tetragonal ZnPbP2 (I-42d), biaxially strained by +2% in the (001) plane by GGA-PBEsol (remark: without LO-TO splitting) => ω_max(Γ) 324 cm-1
InOF (P21/c) by r²SCAN => ε(0) 14.9
tetragonal CaLaLuZn (I4/mmm) by GGA-PBEsol => cell volume per atom 29.2 Å³ per atom
trigonal Mg3P2 (P-3m1) by BEEF-vdW => cell volume per atom 19.6 Å³ per atom [experiment: Mg3P2 (Pn-3m): volume = 20.75 Å³/atom (diffraction)]
Ca3NF3 (Pm-3m) by r²SCAN => electron band mass 0.49 m_0
AgCu2Al4 (I4/mmm) by r²SCAN => density of states N(E) averaged over approximately EF ± 0.2 eV 0.277 states/eV per atom
hexagonal Mn3N (P6_322) by r²SCAN (remark: not the ground state) => density of states N(E) averaged over approximately EF ± 0.2 eV 0.379 states/eV per atom, spin polarisation near the Fermi level 10.40 %, maximum local spin moment 2.998 μ_B
BeAg2GeTe4 (I-42m) by r²SCAN => density of states N(E) averaged over approximately EF ± 0.4 eV 0.248 states/eV per atom, Γ-point frequency of the computational cell's topmost phonon branch 435.5 cm-1
tetragonal RuNiAgAl2 (I4mm), biaxially strained by +0.75% in the (001) plane by r²SCAN => a-axis length 3.007 Å, unit-cell edge length c 15.13 Å, calculated density 7.807 g/cm³, mean nearest-neighbour distance 2.549 Å, min. Ru–1NN distance 2.519 Å, d_max from Ru to its first coordination shell 3.091 Å
cubic perovskite BaRuO3 by r²SCAN => spin polarisation near the Fermi level -54.58 %
hexagonal CsCaCO3F (P-6m2) by GGA-PBEsol => cell volume per atom 15.9 Å³ per atom [experiment: CsCaCO3F (P-62m): volume = 16.19 Å³/atom (293 K, diffraction)]
β-GaS, -2.25% uniaxial deformation along [0001] by PBEsol on HSE06 bands with spin–orbit coupling => one-third of the trace of the electron mobility tensor at 300 K 56.29 cm2/V·s, longitudinal electron mobility (parallel to stress, 300 K) 42.34 cm2/V·s, mean transverse electron mobility (⊥ to the loading axis, 300 K) 63.27 cm2/V·s, orientation-averaged mobility of holes at 300 K 95.76 cm2/V·s, hole mobility along the stress direction at 300 K 217.7 cm2/V·s, mean transverse hole mobility μh (⊥ loading axis, T = 300 K) 34.78 cm2/V·s [experiment: unstrained GaS (P63/mmc): electron mobility = 12 cm²/(V s) (Hall mobility), hole mobility = 80 cm²/(V s)]
Mg3Cd3S4Te2 (P3m1), on the lattice of Mg3Zn3S4Te2 by r²SCAN => mean nearest-neighbour distance 2.447 Å, ⟨dNN⟩ (Cd site, 4-fold coordination) 2.493 Å
triclinic Ta2AsP3 (P1) by r²SCAN => bulk modulus K 164 GPa
orthorhombic SnSi4C (Imm2), at 12 GPa by PET-OMat-S (machine-learned potential) (remark: without LO-TO splitting) => ω_max(Γ) 630 cm-1
orthorhombic LiAgGeO3 (P2_12_12_1) by r²SCAN => heat of formation -1.51 eV atom⁻¹
rhombohedral Ba2AuSi (R3m) by PET-OMAD-S (machine-learned potential) => single-crystal elastic constant C11 55.63 GPa, single-crystal elastic constant C12 5.41 GPa, single-crystal elastic constant C13 0.41 GPa, single-crystal elastic constant C33 -0.08 GPa, single-crystal elastic constant C44 -0.02 GPa
cubic Cs2PtF6 (Fm-3m) by HSE => calculated smallest direct gap 5.068 eV
rhombohedral SiGe9 (R3m) by r²SCAN => minimum optical phonon frequency ω_min at the Γ point (imaginary modes negative) 49.62 cm-1
GeH4 (C2/c), at 8 GPa by rVV10 (remark: without LO-TO splitting) => ω_max(Γ) 2179 cm-1
trigonal VPt2S5Se (P3m1) by rVV10 => heat of formation -0.56 eV atom⁻¹
cubic MgRuIrSn (F-43m) by GGA-PBEsol => minimum optical phonon frequency ω_min at the Γ point (imaginary modes negative) 149.5 cm-1, electron-phonon coupling constant λ 0.109, electronic MFP λe (T = 300 K) 33.55 nm
monoclinic Ca4Cd2SbAsBi2 (Cm) by PET-MAD-S 1.6 (machine-learned potential) => cell volume per atom 29.2 Å³ per atom
CeY3Ag2 (P4/mmm) by HSE (remark: doubtful: the average over energy may be far from the value at the Fermi level itself, and can even change the other way) => density of states N(E) averaged over approximately EF ± 0.4 eV 0.815 states/eV per atom